Task: estimate the DFT (PBEsol) result for Ga₄PAsSb₂ (No. 8) (remark: doubtful: the k-mesh, or the interpolation on it, may be too coarse).
Answer: density of states within about 0.2 eV of the Fermi level 0.032 states/eV per atom

Task: estimate the r2SCAN meta-GGA result for Mg₂Cd₆Se₅Te₃ (No. 156).
Answer: hole mass (harmonic mean over directions) 0.341 m_e

Task: estimate the HSE06+D3 result for C₂H₇N₃O₂ (No. 2) (+2.4% isotropic strain within the (010) plane).
Answer: lattice constant a 4.367 Å, lattice constant b 6.142 Å, lattice constant c 8.695 Å, density 1.563 g/cm³, mean distance to the nearest neighbour 1.125 Å and shortest distance from C to its first shell of neighbours 1.088 Å
In experiments on C2H7N3O2 (P-1), a = 4.345, b = 6.295, c = 8.543 Å (single crystal, 293 K, single-crystal X-ray diffraction, on the paper's own axes).

Task: estimate the r2SCAN meta-GGA result for Sc6Bi2SbTe3 (C2/m).
Answer: density of states within about 0.4 eV of the Fermi level 0.575 states/eV per atom

Q: What does r2SCAN+SOC give for Cu4AlInS6 (Cm) (-2% uniaxial strain along [001])?
A: The density of states within about 0.4 eV of the Fermi level is 0.514 states/eV per atom.

Task: estimate the DFT (PBEsol) result for ZnHg₅S₄Te₂ (No. 156).
Answer: energy of formation -0.2 eV/atom

Q: What does DFT-LDA give for barysilite-type Pb₃Si₂O₇?
A: The calculated smallest direct gap is 2.411 eV.

Task: estimate the DFT (PBEsol) result for Fe₂TaSc₂ (No. 65).
Answer: volume 17 Å³/atom

Q: What does MACE-MPA-0 (machine-learned potential) give for Ti₂Sn₂CaSr₂BaO₁₂ (No. 160)?
A: The energy of formation is -2.8 eV/atom.

Task: estimate the r2SCAN+SOC result for HfPd2In (P4/mmm) (+1.6% biaxial strain in the (001) plane).
Answer: density of states within about 0.2 eV of the Fermi level 0.500 states/eV per atom, mean Fermi velocity 4.011 10⁵ m/s, energy relative to the unstrained cell 5.321 meV/atom and mean in-plane stress, positive in tension 2.956 GPa

Q: What does rev-vdW-DF2 give for orthorhombic antimony triselenide (No. 62)?
A: The volume is 27 Å³/atom.
When it is measured, the volume is 27.09 Å³/atom (diffraction).

Q: What does r2SCAN meta-GGA give for Zr₃Sr₄O₁₀ (No. 139) ([100] axis strained uniaxially by +1%)?
A: The calculated smallest direct gap is 3.986 eV.